| Formula | Space group | Case | Method | Remark | Result | experiment |
|---|---|---|---|---|---|---|
| zirconium titanate | I-4m2, No. 119 | -3% strain applied along the [001] axis | rigid-ion Morse (force field) | without LO-TO splitting | highest Γ-point phonon frequency 933 cm-1 | unstrained ZrTiO4 (alloy, Pbcn): highest zone-centre phonon = 799 cm⁻¹ (Raman spectroscopy) |
| InGa4As5 | R3m, No. 160 | at p = 4 GPa | DFT-PBEsol | - | calculated band gap 0.2 eV | Ga0.8In0.2As (alloy, F-43m): band gap = 1.13 eV (film, 300 K, direct; epitaxial single crystal on (100) GaAs, n = 1e17-1e18 cm-3, electroreflectance) |